Simulation summary

- FeIr3O6 (space group R3): r2SCAN+U volume 10.8 Å³/atom
- Mg₂BN₂Cl (space group P6̄m2, #187): HSE volume 13.4 Å³/atom [expt.: Mg2BN2Cl (Pbca): volume = 14.26 Å³/atom (diffraction)]
- CdLaO<sub>4</sub>Sc (space group Pnma, #62): an independent-particle absorption spectrum (r2SCAN, shifted to HSE06's gap) (remark: by direct transitions alone, 0.17 eV above the indirect gap) photon energy at which absorption reaches 1 per μm 4.78 eV
- IrO<sub>3</sub> (space group R-3c, #167): r²SCAN shear modulus 102 GPa, Young's modulus 244 GPa
- chalcopyrite AgAlS<sub>2</sub>: r²SCAN magnetic moment 0.00 μB/atom
- STe<sub>8</sub> (space group C2, #5): r²SCAN formation energy 0.02 eV/atom
- Sb<sub>2</sub>SrZn<sub>2</sub> (space group P-3m1, #164): r²SCAN magnetic moment 0.00 μB/atom
- B<sub>6</sub>C<sub>6</sub>LiMgNa<sub>2</sub> (space group P312, #149): anisotropic Eliashberg theory in r2SCAN superconducting temperature by anisotropic Eliashberg theory in r2SCAN 49.6 K
- BaF<sub>4</sub>Zn (space group P2<sub>1</sub>/c, #14), (100)-oriented surface: r²SCAN surface energy 0.36 J/m2
- NiP<sub>4</sub>Si<sub>5</sub> (space group I-4, #82): r²SCAN calculated least direct gap 0.94 eV
- Pb3BiAuS5 (space group Cm), start: r²SCAN, carriers: electrons: G0W0 from r2SCAN electron mass by G0W0, in the lightest direction 0.25 mₑ, electron mass by G0W0, in the heaviest direction 1.06 mₑ, assured density-of-states mass of the electrons by G0W0 0.40 mₑ, complexity factor of the electrons by G0W0 1.2, assured complexity factor of the electrons by G0W0 1.1
- O<sub>11</sub>Si<sub>4</sub>Te (space group R-3c, #167): r²SCAN magnetic moment 0.00 μB/atom
- CuPd3O4 (space group Pnnm), temperature: 300: Boltzmann equation in PET-MAD, on a structure that the potential relaxed and DFT didn't mean lattice thermal conductivity at 300 K by the Boltzmann equation in a learned potential 35.98 W/(m K), lattice thermal conductivity in its best direction at 300 K by the Boltzmann equation in a learned potential 40.11 W/(m K), lattice thermal conductivity in its worst direction at 300 K by the Boltzmann equation in a learned potential 32.44 W/(m K), ratio of the best direction's lattice thermal conductivity to the worst's at 300 K by the Boltzmann equation in a learned potential 1.24, mean lattice thermal conductivity with one isotope of each element at 300 K by the Boltzmann equation in a learned potential 38.24 W/(m K), mean width of the phonons, as a share of their frequency, at 300 K by the Boltzmann equation in a learned potential 0.70 %
- NaBeN (space group R3m): vdW-DF3-opt2 volume 10.7 Å³/atom
- O<sub>4</sub>WZr (space group I4<sub>1</sub>/amd, #141): r2SCAN+U bulk modulus 279 GPa
- CaOs2O6 (space group P42/mnm), temperature: 300, grain: 50: Boltzmann equation in r2SCAN (remark: without scattering by spins) mean lattice thermal conductivity at 300 K by the Boltzmann equation in r2SCAN 19.09 W/(m K), lattice thermal conductivity in its worst direction at 300 K by the Boltzmann equation in r2SCAN 19.06 W/(m K), ratio of the best direction's lattice thermal conductivity to the worst's at 300 K by the Boltzmann equation in r2SCAN 1.00, mean lattice thermal conductivity in r2SCAN at 300 K in grains of 50 nm 8.3 W/(m K)